{"formula": "MnIr₃", "sg": "Cmcm", "xc": "SevenNet-l3i5 (machine-learned potential)", "V/N [Å3/atom]": 13.9}
{"formula": "Cr₂ZnN", "sg": "P6₃/mmc", "xc": "optB88-vdW", "V/N [Å3/atom]": 10.7}
{"formula": "BaNaSeF", "sg": "P4/nmm", "xc": "SevenNet-0 (machine-learned potential)", "V/N [Å3/atom]": 25.2}
{"formula": "Hf3ZrPd4Ge4", "sg": "Cm", "case": "-0.5% uniaxial strain along [100]", "xc": "r2SCAN", "V/N [Å3/atom]": 17.5}
{"formula": "Ti5Mo4", "sg": "P-3m1", "xc": "PBEsol", "V/N [Å3/atom]": 15.6}
{"formula": "NbMnRuGa", "sg": "F4̄3m", "xc": "MACE-MPA-0 (machine-learned potential)", "V/N [Å3/atom]": 14.5}
{"formula": "C₄H₆N₆O₃", "sg": "C2/c", "case": "at 1 GPa", "xc": "rVV10", "V/N [Å3/atom]": 9.0, "measured": "C4H6N6O3 (C2/c) at ambient pressure: volume = 9.76 Å³/atom (100 K, diffraction)"}
{"formula": "Mn₂B (dimanganese boride)", "sg": "I4/mcm", "case": "+1.5% biaxial strain in the (001) plane", "xc": "vdW-DF2", "V/N [Å3/atom]": 9.3, "measured": "unstrained Mn2B (I4/mcm): volume = 9.29 Å³/atom (diffraction)"}
{"formula": "AgMnTiS4", "sg": "Imma", "case": "-3% biaxial strain in the (001) plane", "xc": "MACE-MPA-0 (machine-learned potential)", "V/N [Å3/atom]": 19.5}
{"formula": "CaHgPH", "sg": "P6₃mc", "xc": "LDA", "V/N [Å3/atom]": 17.7}
{"formula": "C₅H₁₂Cl₂N₄OZn", "sg": "P1̄", "xc": "PET-OMat-S+D3(BJ) (machine-learned potential)", "V/N [Å3/atom]": 10.4, "measured": "volume = 11.14 Å³/atom (100 K, diffraction)"}
{"formula": "La₂BiTe", "sg": "Cmme", "xc": "PET-OMat-S (machine-learned potential)", "V/N [Å3/atom]": 35.5}
{"formula": "MoPd3", "sg": "P63/mmc", "xc": "PET-OMat-S (machine-learned potential)", "V/N [Å3/atom]": 15.1}
{"formula": "TiCo₂Si₆", "sg": "P3̄m1", "case": "-3% biaxial strain in the (11-20) plane", "xc": "PET-OMat-S (machine-learned potential)", "V/N [Å3/atom]": 13.7}
{"formula": "VTe", "sg": "Cmcm", "case": "+2% biaxial strain in the (001) plane", "xc": "PBEsol", "V/N [Å3/atom]": 20.8, "measured": "unstrained VTe (P63/mmc): volume = 20.61 Å³/atom (diffraction)"}
{"formula": "TiNbSi₄", "sg": "F222", "xc": "r2SCAN", "V/N [Å3/atom]": 14.3}